First-principles data

ordered GeTe₀.₅S₁.₅ in I-4 by r²SCAN => bulk modulus B0 21 GPa
Co3 Cs1 Ge4 in R-3m by r²SCAN+rVV10 => bulk modulus B0 46 GPa
Al4 Ge1 Mg1 N6 in P2₁ by r²SCAN => bulk modulus B0 194 GPa
Al1 O6 Sr2 V1 in Fm-3m by r²SCAN => bulk modulus B0 191 GPa
PbCrO₄ (lead chromate) in P2₁/c by r²SCAN => bulk modulus B0 48 GPa; vs measured: bulk modulus 57 GPa (powder, 295 K, X-ray diffraction in a diamond cell)
Ag1 Ba2 Bi1 O6 in Fm-3m by r²SCAN+rVV10 => bulk modulus B0 125 GPa
H3 Na1 O6 Sn2 in Cm by r²SCAN+rVV10 => bulk modulus B0 89 GPa
Ga2 Ge2 K1 N2 Th2 in P-3m1 by r²SCAN+rVV10 => bulk modulus B0 49 GPa
As1 C2 Ti3 in P6₃/mmc by PBEsol => bulk modulus B0 202 GPa
ThCr2Si2-type GdIr₂Si₂ by r²SCAN => bulk modulus B0 184 GPa
Os3 Si4 W1 Y2 in C222 by r²SCAN => bulk modulus B0 174 GPa
K2 Pd1 S12 Si5 in P4/nbm by r²SCAN => bulk modulus B0 15 GPa
Ge4 Ti5 in Pnma by PBEsol => bulk modulus B0 142 GPa
Al2 Ga8 Mg3 P16 Sn3 in Pmn2₁ by r²SCAN => bulk modulus B0 77 GPa
NiRh3O8 in P2 by r²SCAN => bulk modulus B0 198 GPa
pyrite-type iridium diselenide by r²SCAN => bulk modulus B0 147 GPa
Al1 Cu1 P2 Se6 in R3 by r²SCAN+D4 => bulk modulus B0 30 GPa
Ni25 Ta4 in I-43m by r²SCAN => bulk modulus B0 221 GPa
Ag14 Eu2 Pd3 in R-3m by r²SCAN => bulk modulus B0 90 GPa
BeAl2SiO6 in Cmce by r²SCAN => bulk modulus B0 220 GPa
hcp magnesium by PBEsol => bulk modulus B0 38 GPa; vs measured: bulk modulus 35.4 GPa (isothermal)
Ca4 Ni3 O10 in Pbca by r²SCAN => bulk modulus B0 162 GPa
N2 O6 Ti7 in Fm-3m by r²SCAN => bulk modulus B0 233 GPa
K4 S21 Sc14 in C2/m by r²SCAN => bulk modulus B0 47 GPa
Ac1 Si1 in Cmcm by r²SCAN => bulk modulus B0 60 GPa
Al1 Cu1 O6 Sc2 Zn1 in P2/m by r²SCAN => bulk modulus B0 173 GPa
O12 Te1 Tl4 W1 in P321 by r²SCAN+rVV10 => bulk modulus B0 140 GPa
Bi1 Hg2 K12 Te5 in R-3m by r²SCAN+rVV10 => bulk modulus B0 15 GPa
TiCo2Ni in P4/mmm by r²SCAN => bulk modulus B0 192 GPa
Hf2 N4 Sn1 in Imma by r²SCAN => bulk modulus B0 213 GPa
NaInSn3Se2S6 in P-3m1 by r²SCAN+rVV10 => bulk modulus B0 31 GPa
Cd1 Ir4 O18 Sr5 in C2 by r²SCAN => bulk modulus B0 70 GPa